{"formula": "ordered Hf0.25Zr0.25Ti0.5Te2", "sg": "P2/m, No. 10", "xc": "rev-vdW-DF2", "volume per atom [Å³/atom]": 28}
{"formula": "Nb3CrAl2B2", "sg": "P3m1, No. 156", "xc": "HSE06", "volume per atom [Å³/atom]": 14}
{"formula": "YSc2Pd3", "sg": "P4/mmm, No. 123", "case": "10 GPa", "xc": "PBEsol", "volume per atom [Å³/atom]": 17}
{"formula": "La2MnPt3As4", "sg": "P-4m2, No. 115", "case": "magnetic ordering: ferromagnetic", "xc": "r2SCAN", "volume per atom [Å³/atom]": 20}
{"formula": "MgSc2GeN4", "sg": "I-42m, No. 121", "xc": "PBEsol", "volume per atom [Å³/atom]": 13}
{"formula": "L12 FePt3", "sg": "Pm-3m", "case": "+0.8% biaxial strain in the (001) plane", "xc": "MEAM (force field)", "remark": "not the ground state", "volume per atom [Å³/atom]": 14, "observed": "unstrained FePt3 (Pm-3m): volume = 14.42 Å³/atom (diffraction)"}
{"formula": "Co3Si", "sg": "Pm-3m, No. 221", "case": "magnetic ordering: ferromagnetic", "xc": "MS1", "remark": "doubtful", "volume per atom [Å³/atom]": 11}
{"formula": "MgZrF6", "sg": "P4/mmm, No. 123", "case": "(001)-plane biaxial strain: +2.4%", "xc": "r2SCAN", "volume per atom [Å³/atom]": 17}
{"formula": "YFeB", "sg": "P4/nmm, No. 129", "xc": "LDA", "remark": "doubtful", "volume per atom [Å³/atom]": 15}
{"formula": "MgY3Sn2", "sg": "P4/mmm, No. 123", "xc": "vdW-DF2", "volume per atom [Å³/atom]": 28}
{"formula": "ordered In0.5Ga0.5Se0.25Te0.75", "sg": "R3m, No. 160", "case": "(0001)-plane biaxial strain: -1.2%", "xc": "r2SCAN", "volume per atom [Å³/atom]": 26}
{"formula": "C18H8B2N4O4", "sg": "P-1, No. 2", "case": "3 GPa", "xc": "r2SCAN+rVV10", "volume per atom [Å³/atom]": 9, "observed": "C18H8B2N4O4 (P-1) at ambient pressure: volume = 11.64 Å³/atom (173 K, diffraction)"}
{"formula": "Nb2MoSe6", "sg": "C2/m, No. 12", "xc": "r2SCAN+D3(BJ)", "volume per atom [Å³/atom]": 22}
{"formula": "ordered Mg0.5Cd0.5Te", "sg": "Amm2, No. 38", "case": "+2% uniaxial strain parallel to [010]", "xc": "r2SCAN", "volume per atom [Å³/atom]": 35}
{"formula": "HfPd7", "sg": "Fm-3m", "case": "at 4.5 GPa", "xc": "PBEsol", "volume per atom [Å³/atom]": 15}
{"formula": "BaPt3Si", "sg": "P4/nmm, No. 129", "xc": "SevenNet-0 (machine-learned potential)", "volume per atom [Å³/atom]": 21}